Crystal & Symmetry & System & measured & Theory & Remark & Result \\
\hline
ZnCdGe$_{2}$P$_{4}$ & #82 & In-on-Cd substitution (InCd), 1-in-4 replacement & - & DFT (PBEsol) & - & theoretical max. energy gap near E$_{F}$ 0.918 eV; theoretical highest occupied to lowest unoccupied eigenvalue gap 0.000 eV \\
TaNbO$_{5}$ & #26 & neutral interstitial O (O$_{\mathrm{i}}$), calculated in a cell of 28 atoms & - & revPBE & - & theoretical max. energy gap near E$_{F}$ 2.080 eV; theoretical highest occupied to lowest unoccupied eigenvalue gap 2.080 eV \\
Cu$_{6}$Hg$_{3}$As$_{4}$S$_{12}$ & #146 & P-on-S substitution (PS) (site 4 of 4), 1-in-12 replacement & - & BLYP & - & theoretical max. energy gap near E$_{F}$ 0.480 eV; theoretical highest occupied to lowest unoccupied eigenvalue gap 0.000 eV \\
InCu7O4 & C2/m & - & - & HSE06+D3(BJ)-ATM & - & theoretical max. energy gap near E$_{F}$ 1.315 eV; theoretical highest occupied to lowest unoccupied eigenvalue gap 1.315 eV \\
ZnSnO$_{3}$ & #12 & Ga-on-Sn substitution (GaSn), Ga doping level: 16.7% & undoped ZnSnO3 (R-3): optical gap 3.7 eV (at an unstated temperature, by optical absorption) & DFT (PBE) & - & theoretical max. energy gap near E$_{F}$ 1.568 eV; theoretical highest occupied to lowest unoccupied eigenvalue gap 0.000 eV \\
AlP & #44 & Te-on-P substitution (TeP), 1-in-16 doping, with +0.8% equibiaxial strain parallel to (110) & undoped AlP (sphalerite, F-43m): band gap 2.5 eV (298 K) & WC & - & theoretical max. energy gap near E$_{F}$ 1.180 eV; theoretical highest occupied to lowest unoccupied eigenvalue gap 0.000 eV \\
In$_{2}$CS & #156 & neutral S vacancy (VS), calculated in a cell of 36 atoms & - & DFT (r2SCAN) & - & theoretical max. energy gap near E$_{F}$ 0.252 eV; theoretical highest occupied to lowest unoccupied eigenvalue gap 0.252 eV \\
Sn$_{2}$SSe$_{3}$ & #164 & - & - & LDA (VWN) & - & theoretical max. energy gap near E$_{F}$ 0.545 eV; theoretical highest occupied to lowest unoccupied eigenvalue gap 0.545 eV \\
SiO$_{2}$ & #5 & N-on-O substitution (NO) (site 5 of 5), N doping level: 12.5% & undoped SiO2 (phase not stated): band gap 9.0 eV (300 K) & HSE06@PBE & - & theoretical max. energy gap near E$_{F}$ 3.884 eV; theoretical highest occupied to lowest unoccupied eigenvalue gap 2.566 eV; total magnetization of the cell 1 μB; max. atomic spin moment m$_{s}$ 0.286 μB \\
cubic perovskite KMnF3 & Pm-3m & - & ordered moment 5 μB (perovskite, for Mn) & hybrid DFT (HSE06) & not the ground state & theoretical max. energy gap near E$_{F}$ 3.894 eV; theoretical highest occupied to lowest unoccupied eigenvalue gap 3.894 eV; max. atomic spin moment m$_{s}$ 4.659 μB \\
4H-ZnS & - & Cd-on-Zn substitution (CdZn) (site 1 of 2), 1-in-16 replacement & undoped ZnS (4H, P63mc): band gap 3.85 eV & HSE06@PBE & - & theoretical max. energy gap near E$_{F}$ 3.295 eV; theoretical highest occupied to lowest unoccupied eigenvalue gap 3.295 eV \\
Pb$_{3}$S$_{2}$Se & #139 & - & - & DFT (r2SCAN) & - & theoretical max. energy gap near E$_{F}$ 0.514 eV; theoretical highest occupied to lowest unoccupied eigenvalue gap 0.514 eV \\
Cs$_{2}$ClBr & #166 & I-on-Br substitution (IBr), 1-in-7 replacement & - & PBE0 & - & theoretical max. energy gap near E$_{F}$ 5.973 eV; theoretical highest occupied to lowest unoccupied eigenvalue gap 5.973 eV \\
NaLuS$_{2}$ & #166 & Cd-on-Na substitution (CdNa), 1-in-7 replacement & - & DFT (PBEsol) & - & theoretical max. energy gap near E$_{F}$ 1.907 eV; theoretical highest occupied to lowest unoccupied eigenvalue gap 0.000 eV \\
HfSSe & #156 & - & - & HSE06@PBE & - & theoretical max. energy gap near E$_{F}$ 0.933 eV; theoretical highest occupied to lowest unoccupied eigenvalue gap 0.933 eV \\
CdZn$_{3}$O$_{4}$ & #156 & neutral O vacancy (VO) (site 2 of 4), calculated in a cell of 32 atoms & CdZn3O4 (alloy, P63mc): band gap 2.46 eV (film, near-band-edge luminescence) & HSE06@PBE & - & theoretical max. energy gap near E$_{F}$ 0.954 eV; theoretical highest occupied to lowest unoccupied eigenvalue gap 0.954 eV \\
ScGa$_{2}$AlN$_{4}$ & #156 & neutral Ga vacancy (VGa) (site 1 of 2), calculated in a cell of 32 atoms & - & hybrid DFT (HSE06) & doubtful & theoretical max. energy gap near E$_{F}$ 1.538 eV; theoretical highest occupied to lowest unoccupied eigenvalue gap 1.538 eV; total magnetization of the cell 3 μB \\
Sc2In2GaN5 & Cm & neutral N vacancy (site 2 of 5), 30-atom cell & - & DFT (PBEsol) & - & theoretical max. energy gap near E$_{F}$ 1.252 eV; theoretical highest occupied to lowest unoccupied eigenvalue gap 0.000 eV \\
Al2PAs & Pm & C substituting for P (site 2 of 3), 8.33% C & - & DFT (LDA) & - & theoretical max. energy gap near E$_{F}$ 1.121 eV; theoretical highest occupied to lowest unoccupied eigenvalue gap 0.000 eV \\
Sc$_{3}$In$_{2}$AlN$_{6}$ & #156 & - & - & hybrid DFT (HSE06) & - & theoretical max. energy gap near E$_{F}$ 2.576 eV; theoretical highest occupied to lowest unoccupied eigenvalue gap 2.576 eV \\
CuPt-ordered GaAlAs2 & R3m & Te substituting for As (next to 1 Al and 3 Ga), 1 in 14 & - & DFT (r2SCAN) & - & theoretical max. energy gap near E$_{F}$ 1.037 eV; theoretical highest occupied to lowest unoccupied eigenvalue gap 0.000 eV \\
B$_{3}$P$_{2}$Sb & #156 & neutral P vacancy (VP) (site 1 of 2), calculated in a cell of 24 atoms & - & DFT (PBE) & - & theoretical max. energy gap near E$_{F}$ 0.369 eV; theoretical highest occupied to lowest unoccupied eigenvalue gap 0.369 eV \\
K$_{2}$MgH$_{4}$ & #139 & with +3.6% equibiaxial strain applied parallel to (001) & - & DFT (PBEsol) & - & theoretical max. energy gap near E$_{F}$ 3.232 eV; theoretical highest occupied to lowest unoccupied eigenvalue gap 3.232 eV \\
CdZn$_{3}$SSe$_{3}$ & #160 & - & - & DFT (LDA) & - & theoretical max. energy gap near E$_{F}$ 1.116 eV; theoretical highest occupied to lowest unoccupied eigenvalue gap 1.116 eV \\
cubic WO$_{3}$ & - & - & WO3 (phase not stated): band gap 2.8 eV (orthorhombic) & TPSS & - & theoretical max. energy gap near E$_{F}$ 0.527 eV; theoretical highest occupied to lowest unoccupied eigenvalue gap 0.527 eV \\
SnSi$_{4}$C$_{5}$ & #8 & Al-on-Sn substitution (AlSn), 1-in-5 replacement & - & GFN1-xTB (tight binding) & - & theoretical max. energy gap near E$_{F}$ 1.695 eV; theoretical highest occupied to lowest unoccupied eigenvalue gap 0.000 eV \\
CdPtF$_{6}$ & #148 & neutral interstitial Pt (Pt$_{\mathrm{i}}$), calculated in a cell of 32 atoms & - & HSE03 & - & theoretical max. energy gap near E$_{F}$ 2.353 eV; theoretical highest occupied to lowest unoccupied eigenvalue gap 2.353 eV \\
SiGeO$_{4}$ & #65 & neutral Ge vacancy (VGe), calculated in a cell of 24 atoms & - & DFT (PBE) & doubtful: the moment doesn't fit the electron count, so bands are partly filled on this k-mesh & theoretical max. energy gap near E$_{F}$ 3.109 eV; theoretical highest occupied to lowest unoccupied eigenvalue gap 0.000 eV \\
YAlO$_{3}$ & #74 & neutral O vacancy (VO) (5-fold site), calculated in a cell of 40 atoms & - & optB88-vdW & - & theoretical max. energy gap near E$_{F}$ 2.606 eV; theoretical highest occupied to lowest unoccupied eigenvalue gap 1.759 eV \\
anhydrite (CaSO$_{4}$) & #63 & neutral Ca vacancy (VCa), calculated in a cell of 48 atoms & - & HSEsol & - & theoretical max. energy gap near E$_{F}$ 7.410 eV; theoretical highest occupied to lowest unoccupied eigenvalue gap 0.087 eV; total magnetization of the cell 2 μB; max. atomic spin moment m$_{s}$ 0.256 μB \\
ScYO$_{3}$ & #161 & Cl-on-O substitution (ClO), Cl doping level: 8.33% & ScYO3 (amorphous): band gap 6.0 eV (film) & r2SCAN+rVV10 & - & theoretical max. energy gap near E$_{F}$ 4.624 eV; theoretical highest occupied to lowest unoccupied eigenvalue gap 0.000 eV \\
CsKPdBr$_{4}$ & #47 & neutral K vacancy (VK), calculated in a cell of 28 atoms & - & B3LYP & - & theoretical max. energy gap near E$_{F}$ 2.110 eV; theoretical highest occupied to lowest unoccupied eigenvalue gap 0.784 eV; total magnetization of the cell 1 μB; max. atomic spin moment m$_{s}$ 0.107 μB \\